Calculated properties

We ran HSE06 on monoclinic KLiSi2O5 in #4 and found that its theoretical energy gap is 6.7 eV.

When KSe in P-62m is calculated with HSE06, the theoretical energy gap is 1.7 eV.

We ran r²SCAN on orthorhombic K2CrIr3P4 in #21 and found that its theoretical energy gap is 0.0 eV.

When cubic Zn4AlP in #216 is calculated with LDA, the theoretical energy gap is 2.0 eV.

When K2SeBr2Cl4 in I4/m is calculated with HSEsol, the theoretical energy gap is 2.9 eV.

We ran HSE06 on Sc3TeI7 in P3m1 and found that its theoretical energy gap is 2.4 eV.

When monoclinic MgMn4O8 in #8 is calculated with r2SCAN+U, the theoretical energy gap is 1.2 eV.

We ran HSE06 on monoclinic TaS2Cl2 in #12 and found that its theoretical energy gap is 2.2 eV.

We ran r2SCANh on tetragonal Ba3PbO5 in #123 and found that its theoretical energy gap is 2.2 eV.

We ran HSE06 on trigonal zinc chloride in #162 and found that its theoretical energy gap is 3.8 eV.

We ran HSE06 on Co3TeO6 in R3 and found that its theoretical energy gap is 2.3 eV.

We ran r²SCAN on NaBa2CmTe4 in I4/mmm and found that its theoretical energy gap is 1.9 eV.

When orthorhombic Y3Sn2Si in #63 is calculated with r²SCAN, the theoretical energy gap is 0.0 eV.

We ran GW (G0W0@r2SCAN) on rhombohedral YOF in R-3m (start: r²SCAN) and found that its theoretical energy gap is 7.6 eV. When it is measured, the band gap is 7.2 eV (powder).

We ran DD-r2SCANH with spin-orbit coupling on rhombohedral LuBi(BO3)2 in #148 and found that its theoretical energy gap is 5.4 eV.

We ran HSE06 on tetragonal LiAsTe2 in #141 and found that its theoretical energy gap is 0.0 eV.